## Lu2Se3 in R-3c
r2SCANh results
calculated minimum direct band gap: 3.24 eV
mass density: 7.20 g/cc
formation energy with respect to competing phases: 32 meV per atom

## TaHf2O5N in P-1, no. 2
HSE06 hybrid DFT results
calculated minimum direct band gap: 4.18 eV
mass density: 10.37 g/cc
formation energy with respect to competing phases: 17 meV per atom

## W3AlScO12 in P213, no. 198
HSE06 hybrid DFT results
calculated minimum direct band gap: 5.94 eV

## Ca2Ge3O8 in C2/m
HSE06 hybrid DFT results
calculated minimum direct band gap: 5.41 eV
calculated band gap with SOC: 5.09 eV
mass density: 4.68 g/cc
formation energy with respect to competing phases: 16 meV per atom

## TaInCaSrO6 in Pc, no. 7
HSE06 hybrid DFT results
calculated minimum direct band gap: 5.92 eV
calculated band gap with SOC: 5.66 eV

## Ag2KSbS4 in I-42m, no. 121
HSE06 hybrid DFT results
calculated minimum direct band gap: 2.07 eV

## Be7Mg5La6P6N24 in P1, no. 1
HSE06 hybrid DFT results
calculated minimum direct band gap: 3.87 eV
calculated band gap with SOC: 3.86 eV
mass density: 4.74 g/cc
formation energy with respect to competing phases: 26 meV per atom

## LiNbO3-type SnZnO3 in R3c, no. 161
HSE06 hybrid DFT results
calculated minimum direct band gap: 3.20 eV
calculated band gap with SOC: 3.19 eV
mass density: 6.87 g/cc
formation energy with respect to competing phases: 42 meV per atom
lab value: band gap = 3.4 eV

## Nb4GaSe8 in R3m, no. 160
HSE06 hybrid DFT results
calculated minimum direct band gap: 0.90 eV

## chalcopyrite BeSiN2 in I-42d, no. 122
HSE06 hybrid DFT results
calculated minimum direct band gap: 4.87 eV
mass density: 3.27 g/cc
formation energy with respect to competing phases: -137 meV per atom
lab value: BeSiN2 (wurtzite, P63mc): density = 3.24 g/cm³ (X-ray density)

## TcW3TaO15 in P21, no. 4
HSE06 hybrid DFT results
calculated minimum direct band gap: 1.75 eV

## Sc3RbO5 in C2/m, no. 12
r2SCAN+rVV10 results
calculated minimum direct band gap: 3.46 eV

## ReBaO3 in Pm-3m, no. 221
HSE06 hybrid DFT results
calculated minimum direct band gap: 2.84 eV
calculated band gap with SOC: 2.20 eV

## CuYLi2P2 in P3m1, no. 156
HSE06 hybrid DFT results
calculated minimum direct band gap: 1.63 eV
calculated band gap with SOC: 0.46 eV

## Ga4As2O9 in Pbam, no. 55
HSE06 hybrid DFT results
calculated minimum direct band gap: 4.90 eV
calculated band gap with SOC: 4.89 eV

## TiFe2Si in Fm-3m, no. 225
r2SCAN meta-GGA results
calculated minimum direct band gap: 0.84 eV
lab value: TiFe2Si (full Heusler L2_1, Fm-3m): band gap = 0.4 eV (film, 300 K, optical absorption)

## Li7NbO6 in R3
HSE06 hybrid DFT results
calculated minimum direct band gap: 5.61 eV

## MoTaRbSe2S2 in Pmm2, no. 25
HSE06 hybrid DFT results
calculated minimum direct band gap: 1.84 eV
calculated band gap with SOC: 1.59 eV

## ZrHfO4 in Pc, no. 7
HSE06 hybrid DFT results
calculated minimum direct band gap: 5.94 eV
calculated band gap with SOC: 5.64 eV

## As2Se3 in C2, no. 5
HSE06+D3 results
calculated minimum direct band gap: 1.34 eV
calculated band gap with SOC: 0.91 eV
mass density: 5.30 g/cc
formation energy with respect to competing phases: 16 meV per atom
lab value: As2Se3 (amorphous): optical gap = 1.75 eV (approximate); As2Se3 (amorphous, glass): density = 4.64 g/cm³; As2Se3 (phase not stated): smallest direct gap = 2.0 eV (single crystal, 300 K, optical absorption)

## TaO5As in Pca21, no. 29
HSE06 hybrid DFT results
calculated minimum direct band gap: 5.37 eV

## Cr2AgF7 in C2/c, no. 15
HSE06 hybrid DFT results
calculated minimum direct band gap: 4.25 eV

## Mg2CdZn2S5 in I-4m2
HSE06 hybrid DFT results
calculated minimum direct band gap: 3.39 eV
calculated band gap with SOC: 3.37 eV

## Zn2GeSiAs4 in I-4, no. 82
HSE06 hybrid DFT results
calculated minimum direct band gap: 1.52 eV
calculated band gap with SOC: 1.33 eV